PBEsol run on trigonal PdNa2C2 (space group P-3m1) (remark: without LO-TO splitting) finished: highest phonon wavenumber at q = 0 (without LO–TO splitting) = 1855 1/cm; vs measured: highest zone-centre phonon = 1862 cm⁻¹ (powder, Raman)
PBEsol run on orthorhombic V2RbO5 (space group Pmmn) finished: min. optical phonon freq. at Γ (imag. as negative) = 60.91 1/cm
PBEsol run on rhombohedral ZnSnSSe (space group R3m) (remark: without LO-TO splitting) finished: highest phonon wavenumber at q = 0 (without LO–TO splitting) = 295 1/cm
PBE run on hexagonal SnGe3 (space group P-6m2) finished: cell volume per atom = 26.9 Å³/atom
PBEsol run on rhombohedral B2NP (space group R3m), ε_[0001] = +0.8%, uniaxial finished: unit-cell parameter a = 2.890 Å, length of lattice vector c = 14.53 Å, crystallographic density Dx = 3.157 g/cm^3, average nearest-neighbour interatomic distance = 1.688 Å, shortest B–neighbor distance in the first coordination shell = 1.582 Å, maximum first-shell bond length around boron = 1.975 Å
rev-vdW-DF2 run on FeSe (space group Cmme), +1% biaxial strain in the (001) plane finished: maximum first-shell bond length around iron = 2.616 Å, out-of-plane strain ε⊥ for the (001) orientation = -0.983 %
r2SCAN run on LiYCu4 (space group F-43m), -2.25% uniaxial strain along [110] finished: average DOS within approximately ±0.2 eV of the Fermi level = 0.563 states/eV per atom
PBE run on trigonal GaCu2ScO4 (space group P-3m1), under an applied pressure of 3 GPa (remark: doubtful) finished: hole effective mass (harmonic mean over directions) = 1.096 m₀